Computed values

We ran PBE on orthorhombic HfPtSi₂ (space group Pmn2₁) ((001) biaxial strain, ε∥ = -3.6%, ε⊥ = 0) and found that its DOS within ~0.2 eV of EF is 0.276 states/eV per atom and its half-trace of the in-plane stress tensor (compression negative) is -16.99 GPa.

When Hg5STe4 (space group R3m) is calculated with Stillinger-Weber (force field), the lowest zone-center optical phonon frequency (negative if imaginary) is 22.13 cm-1.

When tetragonal YPt₂CdP (space group P4/nmm) is calculated with LDA, the DOS within ~0.2 eV of EF is 0.470 states/eV per atom.

When HfWC2 (space group P4/mmm) is calculated with PBE, the compression modulus is 297 GPa.

We ran PBE on rhombohedral ScInN₂ (space group R-3m) and found that its volume per atom is 12.2 Å³ per atom.

We ran PET-MAD-S 1.6 (machine-learned potential) on cubic scandium nitride (ScN) (space group Fm-3m) (lattice parameters set to NbN values) and found that its GH is 191.4 GPa, its Young's modulus E in the Hill approximation is 456.1 GPa, its elastic modulus C11 is 519.3 GPa, its elastic modulus C12 is 109.9 GPa, its elastic modulus C44 is 183.0 GPa and its VRH Poisson's ratio is 0.192.

We ran vdW-DF2 on AlSb (space group F-43m) (on the lattice of GaSb) and found that its compression modulus is 35 GPa. When unstrained AlSb (F-43m) is measured, the bulk modulus is 58.2 GPa.

We ran PBEsol on orthorhombic NaLiFe₂F₆ (space group Amm2) (AFM, alternating (100) planes) and found that its volume per atom is 10.6 Å³ per atom.

When Cd3SeTe2 (space group P-3m1) (at 1 GPa) is calculated with PBE, the volume per atom is 26.3 Å³ per atom.

When Nb2V2GaC3 (space group P63/mmc) is calculated with PBE, the highest spin magnetic moment among all atomic sites is 0.000 μ_B.

We ran SevenNet-0 (machine-learned potential) on tetragonal La₂MoFeSi₂ (space group P-4m2) and found that its compression modulus is 67 GPa.

We ran SevenNet-l3i5 (machine-learned potential) on monoclinic Ru₂IrAg (space group C2/m) and found that its volume per atom is 14.9 Å³ per atom.

We ran PBE on orthorhombic Rb₆NiHgBi₄ (space group Pmmn) and found that its volume per atom is 46.5 Å³ per atom.

We ran PBEsol on monoclinic W₃Ge₂Si₄ (space group C2/m) ([001]–[010] shear strain: +4.5%) and found that its DOS within ~0.2 eV of EF is 0.151 states/eV per atom, its energy difference ΔE with respect to the unstrained lattice is 15.84 meV atom⁻¹ and its shear stress is 7.992 GPa.

We ran PET-OMat-S (machine-learned potential) on rhombohedral ZnSnBr₆ (space group R-3) and found that its lowest zone-center optical phonon frequency (negative if imaginary) is 19.49 cm-1.

We ran PBEsol on trigonal HfSi₂CGe₂ (space group P3m1) and found that its DOS within ~0.2 eV of EF is 0.408 states/eV per atom.

When orthorhombic HfZr₂GeSe₈ (space group Pmm2) is calculated with MACE-MPA-0 (machine-learned potential) (remark: without LO-TO splitting), the highest optical phonon frequency at Γ is 260 cm-1.

We ran optB88-vdW on trigonal AuBiNF (space group P3m1) and found that its calculated minimum direct energy gap is 0.782 eV.

When tetragonal ScTaPd₆ (space group P4/mmm) (+3% [001] uniaxial strain) is calculated with PBEsol, the average transverse strain is -0.888 %.

We ran rSCAN on an atomically thin sheet of SnGeSeTe (uniaxial strain εxx = +1.6%, x ∥ shortest lattice vector) and found that its calculated band gap is 0.78 eV.

We ran PBEsol on tetragonal ScVHg (space group I4mm) (remark: not the ground state) and found that its lattice constant a is 2.981 Å, its lattice parameter c is 12.32 Å, its ρ is 8.994 g/cm^3 and its average nearest-neighbor distance is 2.871 Å.

When Sr2HfRuO6 (space group P4/mcc) (+1.2% biaxial strain in the (001) plane) is calculated with PBE, the half-trace of the in-plane stress tensor (compression negative) is 3.662 GPa.

We ran PET-OMat-S (machine-learned potential) on tetragonal Na₂ScBiSb (space group P4/nmm) (+1.6% biaxial strain parallel to (001)) and found that its energy difference ΔE with respect to the unstrained lattice is 4.956 meV atom⁻¹ and its half-trace of the in-plane stress tensor (compression negative) is 1.476 GPa.

When trigonal Cu₃In (space group P-3m1) (under an applied pressure of 2 GPa) is calculated with r²SCAN, the DOS within ~0.2 eV of EF is 0.281 states/eV per atom and the ⟨vF⟩ is 8.865 10⁵ m/s.

When LuGe2TaO6 (space group P4/mmm) is calculated with SevenNet-l3i5 (machine-learned potential), the lowest zone-center optical phonon frequency (negative if imaginary) is -343.1 cm-1.

We ran MACE-MPA-0 (machine-learned potential) on monoclinic In₃Ag₅O₄ (space group C2/m) and found that its compression modulus is 37 GPa.

We ran optB88-vdW on hexagonal NbWTe₄ (space group P-6m2) (remark: doubtful: it includes the strain energy of another functional's geometry) and found that its ΔEf is -0.22 eV atom⁻¹.

We ran r2SCAN+D3(BJ) on InGaAl2N4 (space group P-42m) and found that its harmonic average of the effective mass of holes over crystal directions is 0.527 m_e.

When TaVS5 (space group Pm) is calculated with LDA, the DOS within ~0.2 eV of EF is 0.505 states/eV per atom.

When orthorhombic PNbO₄ (space group Cmmm) is calculated with PBE (remark: doubtful), the DOS within ~0.2 eV of EF is 0.060 states/eV per atom.

We ran rVV10 on trigonal GST-147 (-1% biaxial strain parallel to (0001)) and found that its calculated minimum direct energy gap is 0.180 eV.

We ran MACE-MPA-0+D3(BJ) (machine-learned potential) on trigonal InGa₅As₆ (space group P3m1) (-2% [0001] uniaxial strain) and found that its lowest zone-center optical phonon frequency (negative if imaginary) is 31.39 cm-1.